formula, symmetry, system, theory, remark, result, lab value
TaVC2, P4/mmm, -, DFT-PBEsol, -, mass per unit volume 10.62 g/cc; average nearest-neighbour interatomic distance 2.150 Å; lattice parameter a 3.050 Å; c-axis lattice parameter 4.300 Å; ⟨d⟩ from the Ta site to its 6 NNs 2.154 Å, -
cubic NbTaMo2, Fm-3m, -2% biaxial strain in the (001) plane, DFT-PBEsol, -, D(E) averaged from about 0.2 eV below to about 0.2 eV above EF 0.569 states/eV per atom; elastic strain energy 19.42 meV/atom; average in-plane stress (tensile positive) -9.226 GPa, -
trigonal HfGe2SiO8, P3, -, DFT-PBEsol, -, hole conductivity effective mass (directional harmonic mean) 2.574 m_0, -
trigonal germanium nitride, P31c, -2% biaxial strain in the (0001) plane, DFT-r2SCAN, -, elastic strain energy 12.41 meV/atom; average in-plane stress (tensile positive) -7.674 GPa, -
La2Zn17, R-3m, -, PET-OMat-S (machine-learned potential), -, volume 17 A^3/atom, volume = 16.89 Å³/atom (diffraction)
Li5HfNAs2, P4/mmm, -, MACE-MPA-0 (machine-learned potential), -, formation energy -0.8 eV per atom, -
orthorhombic W2PtNi, Pmmm, -, DFT-PBEsol, doubtful: it includes the strain energy of another functional's geometry, formation energy -0.1 eV per atom, -
AlIn3Sb2Bi2, Fmm2, +1% uniaxial strain along [010], DFT-PBE, -, maximum first-shell bond length around aluminum 2.950 Å; average lateral strain -0.442 %, -
trigonal ScBN2, P3m1, on the lattice of AlBN2, GW (G₀W₀@PBE), -, computed bandgap 2.5 eV, -
InGe2SbTe5, P3m1, -, rev-vdW-DF2, -, volume 30 A^3/atom, -
L12 MnNi3, Pm-3m, -, SevenNet-l3i5 (machine-learned potential), -, K0 181 GPa, -
gold(I) bromide, -, 2D sheet, DFT-PBE, without LO-TO splitting, highest Γ-point phonon frequency 233 1/cm, -
cubic rubidium hexafluorosilicate, -, +1% uniaxial strain along [001], DFT-r2SCAN, -, "elastic strain energy 0.121 meV/atom; uniaxial stress (+ tensile, − compressive) 0.235 GPa", -
rhombohedral Ni2Cu5, R-3m, -1.2% biaxial strain in the (0001) plane, DFT-r2SCAN, -, D(E) averaged from about 0.2 eV below to about 0.2 eV above EF 0.493 states/eV per atom, -
trigonal VMo2CrN4, P-3m1, -, MACE-MPA-0 (machine-learned potential), -, formation energy -0.6 eV per atom, -
trigonal Al2NP, P3m1, +2% biaxial strain in the (0001) plane, DFT-r2SCAN, -, elastic strain energy 8.869 meV/atom; average in-plane stress (tensile positive) 4.720 GPa, -
orthorhombic YVAl6, Cmcm, Amm2 order with 100% unlike pairs, DFT-PBEsol, -, D(E) averaged from about 0.4 eV below to about 0.4 eV above EF 0.433 states/eV per atom; E − E(I4mm ordering) 52.47 meV/atom, -
monoclinic GeSi3O8, C2, +1.6% uniaxial strain along [010], DFT-PBEsol, -, "hole conductivity effective mass (directional harmonic mean) 2.418 m_0; elastic strain energy 0.494 meV/atom; uniaxial stress (+ tensile, − compressive) 0.734 GPa", -
cubic LaAlO3, Pm-3m, -3% biaxial strain in the (110) plane, SCAN, -, volume 10 A^3/atom, unstrained LaAlO3 (Pm-3m): volume = 11.11 Å³/atom (diffraction)
cubic VCoSi, F-43m, -, DFT-PBE, -, computed bandgap 0.6 eV, -
Mg2SSe, R-3m, +2.4% biaxial strain in the (11-20) plane, PBEsol+D3(BJ), -, effective mass of electrons 0.31 m_0, -
cubic LiCdPtSn, F-43m, -, DFT-PBEsol, -, volume 17 A^3/atom, -
tetragonal BaFe2ZrO6, P4/mmm, -, revPBE, -, D(E) averaged from about 0.2 eV below to about 0.2 eV above EF 0.529 states/eV per atom; spin polarization near the Fermi level -63.28 %; largest atomic spin magnetic moment 2.334 μB, -
ScCo3B2, P6/mmm, on the lattice of ErCo3B2, DFT-PBEsol, -, net magnetic moment μ 0.0 μ_B/atom, -
tetragonal tungsten digermanide, I4/mmm, -1.5% uniaxial strain along [001], DFT-r2SCAN, -, D(E) averaged from about 0.2 eV below to about 0.2 eV above EF 0.180 states/eV per atom; average Fermi velocity 4.769 10⁵ m/s, -
rhombohedral AgCuTa2O6, R32, -0.5% uniaxial strain along [0001], PET-OMat-S (machine-learned potential), -, "elastic strain energy 0.153 meV/atom; uniaxial stress (+ tensile, − compressive) -0.818 GPa", -
Mg3CdZn4Te8, Pm, -, MACE-MPA-0 (machine-learned potential), -, volume 33 A^3/atom, -
trigonal InFe2GaO6, P-3m1, -, DFT-PBE, -, volume 11 A^3/atom, -
rhombohedral Li2TaNbO6, R-3, +1.5% biaxial strain in the (0001) plane, DFT-PBEsol, -, volume 11 A^3/atom, -
Mg2Cd3S4Te, I-4m2, -, DFT-HSE06, -, computed bandgap 1.9 eV, -
trigonal GaBAsSb, P3m1, -, DFT-PBEsol, -, D(E) averaged from about 0.2 eV below to about 0.2 eV above EF 0.407 states/eV per atom; average Fermi velocity 8.336 10⁵ m/s, -
hexagonal Pd6Ge2Si, P-6, +1.5% shear strain between [0001] and [11-20], DFT-PBE, -, D(E) averaged from about 0.2 eV below to about 0.2 eV above EF 0.225 states/eV per atom; elastic strain energy 0.783 meV/atom; shearing stress 1.150 GPa, -